AgCu2PS4 [Pmn21]
functional: r²SCAN
linear thermal expansion coefficient α_a at 300 K: 20.0 ppm/K
b-axis CTE at 300 K: 9.0 ppm/K
coefficient of thermal expansion (CTE) in the c direction at 300 K: 9.1 ppm/K

BaMg5Bi4 [P-3m1]
functional: r2SCAN+rVV10 and r2SCAN
electron Fröhlich parameter α_e: 0.580
stabilisation energy of the electron polaron: 12 meV
m*_pol (electron): 0.33 m₀
valence-band Fröhlich constant: 0.541
E_b (hole polaron): 11 meV
averaged LO-phonon energy E_LO: 20 meV

BaCd2 [Imma]
functional: r²SCAN
plasma frequency along the a axis: 3.2 eV
Drude plasma frequency along b: 2.5 eV
ω_p (E ∥ c): 2.7 eV

K2TlPuO6 [Fm-3m]
functional: r²SCAN
remark: has imaginary modes; without LO-TO splitting
ω_max(Γ): 725 cm^-1

InWO4 [P21/c]
functional: r2SCAN+U
magnetic moment: 0.00 μB/atom

KAl(BH4)4 [Fddd], p-type transport
functional: r2SCAN with spin–orbit coupling
absolute Seebeck coefficient S(T = 600 K) at doping level N = 1e+18 cm⁻³: 782 μV K⁻¹
absolute Seebeck coefficient S(T = 600 K) at doping level N = 1e+19 cm⁻³: 584 μV K⁻¹
absolute Seebeck coefficient S(T = 600 K) at doping level N = 1e+20 cm⁻³: 386 μV K⁻¹
absolute Seebeck coefficient S(T = 600 K) at doping level N = 1e+21 cm⁻³: 192 μV K⁻¹

KLaSiSe4 [P21]
functional: r2SCAN and r2SCAN+rVV10
remark: signs depend on the cell's orientation
lattice contribution to the linear electro-optic coefficient r32: 1.04 pm/V
lattice contribution to the linear electro-optic coefficient r12: 0.85 pm/V
lattice contribution to the linear electro-optic coefficient r22: -0.06 pm/V
lattice contribution to the linear electro-optic coefficient r52: -0.62 pm/V
lattice contribution to the linear electro-optic coefficient r61: 0.19 pm/V
lattice contribution to the linear electro-optic coefficient r43: 0.06 pm/V

HgC4N2H4Cl2 [C2/m], holes
functional: r2SCAN with spin–orbit coupling
absolute Seebeck coefficient S(T = 300 K) at doping level N = 1e+18 cm⁻³: 620 μV K⁻¹
absolute Seebeck coefficient S(T = 300 K) at doping level N = 1e+19 cm⁻³: 424 μV K⁻¹
absolute Seebeck coefficient S(T = 300 K) at doping level N = 1e+20 cm⁻³: 239 μV K⁻¹
absolute Seebeck coefficient S(T = 300 K) at doping level N = 1e+21 cm⁻³: 100 μV K⁻¹

AgCrTeO6 [Cc]
functional: r²SCAN
Ag phonon band center: 130 cm^-1
Cr phonon band center: 326 cm^-1
Te phonon band center: 233 cm^-1
O phonon band center: 454 cm^-1

monoclinic technetium dioxide
functional: r2SCAN and HSE06
strongest IR peak position: 447 cm^-1
absolute infrared intensity of the most intense band: 1203 km/mol
total IR intensity: 3751 km/mol
largest ω_LO among the polar modes: 840 cm^-1

K3VBr6 [R-3c], at 300 K
functional: r2SCAN+U+rVV10
phonon frequency below which 50% of the heat is carried for a grain size of 100 nm: 25 cm^-1
phonon frequency below which 90% of the heat is carried for a grain size of 100 nm: 89 cm^-1

alpha-Sr2GeN2
functional: r²SCAN
Sr phonon band center: 135 cm^-1
Ge phonon band center: 188 cm^-1
N phonon band center: 399 cm^-1

stibiocolumbite (NbSbO4)
functional: r²SCAN
electronic part of the relative permittivity (ε_el): 5.63
lattice contribution to the static dielectric constant: 59.4
refractive index n: 2.37
birefringence magnitude: 0.037
sub-gap reflectivity R: 0.166
high-frequency polarizability α_∞: 11.8 Å³ per formula unit
experiment: refractive index 2.4588 (stibiocolumbite, at 589 nm, greatest principal value, natural mineral, may contain Ta)

Cu3Au-type PtCu3
functional: r²SCAN
differential Raman cross section per unit volume of the strongest line: 0 ×10⁻⁹ per cm per sr
total Raman efficiency S_tot: 0 ×10⁻⁹ per cm per sr

Cu2HgSnTe4 [I-42m], at 300 kelvin
functional: r2SCAN+rVV10
lattice thermal conductivity (κ_l) along [100]: 2.8 W m-1 K-1
phonon thermal conductivity along b: 2.8 W m-1 K-1
LTC along the c-axis: 1.9 W m-1 K-1
experiment: thermal conductivity 1.1 W/(m K) (295 K, less the electrons' part, lattice part)

Ca6TeSe5 [C2/m]
functional: r2SCAN+rVV10
highest lattice vibrational frequency: 264 cm^-1
maximum ω_LO(Γ): 264 cm^-1
average phonon frequency ⟨ω⟩: 149 cm^-1
Debye temp. (from avg. phonon frequency): 286 K
widest gap in the phonon density of states: 0 cm^-1
vibrational energy at 0 K: 27.7 meV per atom